NiCoIr$_{2}$ (C2/m) / GGA-PBEsol / electronic DOS in a window of about ±0.2 eV centered on the Fermi energy 1.364 states/eV per atom / mean Fermi velocity ⟨v$_{F}$⟩ 3.278 10⁵ m/s / electron spin polarization in an energy window around E$_{F}$ -12.65 % / Hill shear modulus 168.1 GPa / VRH Young's modulus 424.1 GPa / largest local magnetic moment (spin contribution) 1.519 μB
Ga$_{2}$In$_{2}$N$_{3}$As (Pmm2) / r²SCAN / electronic DOS in a window of about ±0.2 eV centered on the Fermi energy 0.095 states/eV per atom
ZrHfRu2 (P4/mmm) / WC / electronic DOS in a window of about ±0.2 eV centered on the Fermi energy 0.269 states/eV per atom / mean Fermi velocity ⟨v$_{F}$⟩ 5.144 10⁵ m/s
VZrTaN$_{3}$ (P$\bar{6}$) / HSE / electronic DOS in a window of about ±0.2 eV centered on the Fermi energy 0.235 states/eV per atom
SrMgIn3 (I-4m2) / HSE / electronic DOS in a window of about ±0.2 eV centered on the Fermi energy 0.219 states/eV per atom
ordered PtSe$_{1.5}$Te$_{0.5}$ (P3m1), at a pressure of 1 GPa / r2SCAN+rVV10 / electronic DOS in a window of about ±0.2 eV centered on the Fermi energy 0.271 states/eV per atom
Hf$_{2}$Si (dihafnium silicide) (I4/mcm), uniaxially strained by -1% along [110] / HSE / electronic DOS in a window of about ±0.2 eV centered on the Fermi energy 0.339 states/eV per atom / strain energy E$_{s}$ 1.413 meV/atom / tension-positive uniaxial stress -2.424 GPa
cubic perovskite calcium ferrate(IV) / r²SCAN / electronic DOS in a window of about ±0.2 eV centered on the Fermi energy 0.180 states/eV per atom / electron spin polarization in an energy window around E$_{F}$ -15.69 % / largest local magnetic moment (spin contribution) 3.076 μB; vs lab value: CaFeO3 (Pnma): ordered moment = 3.5 μB (for Fe, the larger of two Fe moments, in a spiral model, at 15 K, by neutron diffraction, on a powder)
α-titanium (P6$_{3}$/mmc), uniaxially strained by -0.5% along [11$\bar{2}$0] / AM05 / electronic DOS in a window of about ±0.2 eV centered on the Fermi energy 1.138 states/eV per atom / mean Fermi velocity ⟨v$_{F}$⟩ 2.677 10⁵ m/s / strain energy E$_{s}$ 0.306 meV/atom / tension-positive uniaxial stress -0.707 GPa
Rh$_{3}$Pt (Cmmm) / HSE / electronic DOS in a window of about ±0.2 eV centered on the Fermi energy 1.065 states/eV per atom / mean Fermi velocity ⟨v$_{F}$⟩ 5.079 10⁵ m/s
B19 RhMo, [100]–[001] shear strain: +3% / LDA / electronic DOS in a window of about ±0.2 eV centered on the Fermi energy 0.756 states/eV per atom / mean Fermi velocity ⟨v$_{F}$⟩ 4.973 10⁵ m/s / strain energy E$_{s}$ 5.704 meV/atom / shearing stress (τ) 4.318 GPa
CoW$_{3}$ (Pm$\bar{3}$n), same cell size and shape as V$_{3}$Co / TM / electronic DOS in a window of about ±0.2 eV centered on the Fermi energy 1.000 states/eV per atom / electron spin polarization in an energy window around E$_{F}$ -19.87 % / largest local magnetic moment (spin contribution) 0.650 μB
Al$_{3}$CuTi$_{2}$ (R$\bar{3}$m), (11$\bar{2}$0)-plane biaxial strain: +0.75% / HSE / electronic DOS in a window of about ±0.2 eV centered on the Fermi energy 0.234 states/eV per atom / electron spin polarization in an energy window around E$_{F}$ -60.80 % / largest local magnetic moment (spin contribution) 0.867 μB / strain energy E$_{s}$ 1.502 meV/atom / ⟨σ$_{∥}$⟩ (tension positive) 2.069 GPa
ScS (scandium monosulfide) (P$\bar{6}$m2) / r²SCAN / electronic DOS in a window of about ±0.2 eV centered on the Fermi energy 1.351 states/eV per atom / mean Fermi velocity ⟨v$_{F}$⟩ 2.214 10⁵ m/s / ħω_p (directional average) 3.832 eV / intraband plasma frequency ω$_{p}$ (E ∥ ab) 3.986 eV / Drude plasma energy ħω_p along the c axis 3.502 eV / ρ × λ (directional average) 9.494 10⁻¹⁶ Ω m²
TaBS (R$\bar{3}$m), same cell size and shape as TaBSe / BEEF-vdW / electronic DOS in a window of about ±0.2 eV centered on the Fermi energy 0.160 states/eV per atom
MgNi$_{2}$La (R$\bar{3}$m) / r2SCAN+SOC / electronic DOS in a window of about ±0.2 eV centered on the Fermi energy 0.603 states/eV per atom / mean Fermi velocity ⟨v$_{F}$⟩ 3.582 10⁵ m/s
Al$_{4}$FeMn$_{3}$ (P4/mmm), (110)-plane biaxial strain: +1.5% / GGA-PBEsol / electronic DOS in a window of about ±0.2 eV centered on the Fermi energy 0.768 states/eV per atom / electron spin polarization in an energy window around E$_{F}$ -33.47 % / largest local magnetic moment (spin contribution) 2.087 μB / strain energy E$_{s}$ 4.993 meV/atom
Ta2CrFe (Fm-3m), biaxially strained by +3% in the (001) plane / HSE / electronic DOS in a window of about ±0.2 eV centered on the Fermi energy 0.189 states/eV per atom / mean Fermi velocity ⟨v$_{F}$⟩ 4.885 10⁵ m/s / strain energy E$_{s}$ 42.17 meV/atom / ⟨σ$_{∥}$⟩ (tension positive) 15.08 GPa
ZrScN (P$\bar{6}$m2), (11$\bar{2}$0)-plane biaxial strain: -0.75% / r²SCAN / electronic DOS in a window of about ±0.2 eV centered on the Fermi energy 0.329 states/eV per atom / strain energy E$_{s}$ 1.549 meV/atom / ⟨σ$_{∥}$⟩ (tension positive) -2.116 GPa
NiCo$_{2}$Ta (P4/mmm), same cell size and shape as TaRh$_{2}$Ni / GGA-PBEsol / electronic DOS in a window of about ±0.2 eV centered on the Fermi energy 0.635 states/eV per atom / mean Fermi velocity ⟨v$_{F}$⟩ 2.142 10⁵ m/s / electron spin polarization in an energy window around E$_{F}$ -78.89 % / largest local magnetic moment (spin contribution) 0.509 μB
Ga$_{2}$Sb (P6$_{3}$/mmc), uniaxially strained by +1.2% along [0001] / r²SCAN / electronic DOS in a window of about ±0.2 eV centered on the Fermi energy 0.366 states/eV per atom / tension-positive uniaxial stress 0.780 GPa
ScBr$_{2}$I (P6$_{3}$/mmc) / GGA-PBEsol / electronic DOS in a window of about ±0.2 eV centered on the Fermi energy 0.691 states/eV per atom
TiNbZn2 (P4/mmm), +2% uniaxial strain along [100], other dimensions held / r²SCAN / electronic DOS in a window of about ±0.2 eV centered on the Fermi energy 0.626 states/eV per atom / mean Fermi velocity ⟨v$_{F}$⟩ 4.126 10⁵ m/s / strain energy E$_{s}$ 3.828 meV/atom / tension-positive uniaxial stress 3.906 GPa
Tl2PBi (I-42d) / GGA-PBEsol / electronic DOS in a window of about ±0.2 eV centered on the Fermi energy 0.139 states/eV per atom / Hill shear modulus 13.83 GPa / VRH Young's modulus 37.24 GPa / elastic stiffness c11 52.40 GPa / elastic stiffness c12 34.82 GPa / elastic stiffness c13 34.15 GPa
Ti3CuB4 (Pmmm) / r2SCAN+rVV10 / electronic DOS in a window of about ±0.2 eV centered on the Fermi energy 0.342 states/eV per atom
L12 Pt$_{3}$V, uniaxially strained by -1.5% along [001] / GAM / electronic DOS in a window of about ±0.2 eV centered on the Fermi energy 1.222 states/eV per atom / electron spin polarization in an energy window around E$_{F}$ 75.38 % / largest local magnetic moment (spin contribution) 1.578 μB / strain energy E$_{s}$ 2.145 meV/atom / tension-positive uniaxial stress -2.765 GPa; vs lab value: unstrained Pt3V (phase not stated): ordered moment = 1 μB (for V, 1.7 K, atomically ordered)
AgGe$_{2}$SiP$_{4}$ (Fmm2) / SOGGA / electronic DOS in a window of about ±0.2 eV centered on the Fermi energy 0.164 states/eV per atom
PtGeSi (Imm2) / LAK / electronic DOS in a window of about ±0.2 eV centered on the Fermi energy 0.401 states/eV per atom / mean Fermi velocity ⟨v$_{F}$⟩ 8.884 10⁵ m/s
Hf$_{3}$SSe$_{4}$Te (P3m1), uniaxially strained by -1% along [11$\bar{2}$0] / r2SCAN+D3(BJ) / electronic DOS in a window of about ±0.2 eV centered on the Fermi energy 0.154 states/eV per atom / strain energy E$_{s}$ 0.936 meV/atom / tension-positive uniaxial stress -1.178 GPa
Mn$_{4}$C$_{5}$ (I4/m) / SCAN / electronic DOS in a window of about ±0.2 eV centered on the Fermi energy 0.373 states/eV per atom / electron spin polarization in an energy window around E$_{F}$ 37.44 % / largest local magnetic moment (spin contribution) 2.467 μB
Ag$_{7}$Ir (Fm$\bar{3}$m), +3% biaxial strain in (001), no Poisson relaxation / r2SCAN+SOC / electronic DOS in a window of about ±0.2 eV centered on the Fermi energy 0.415 states/eV per atom / strain energy E$_{s}$ 22.44 meV/atom / ⟨σ$_{∥}$⟩ (tension positive) 6.582 GPa
MoNa$_{2}$Br$_{6}$ (R$\bar{3}$) / r2SCAN+rVV10 / electronic DOS in a window of about ±0.2 eV centered on the Fermi energy 0.347 states/eV per atom / electron spin polarization in an energy window around E$_{F}$ 100 % / largest local magnetic moment (spin contribution) 1.677 μB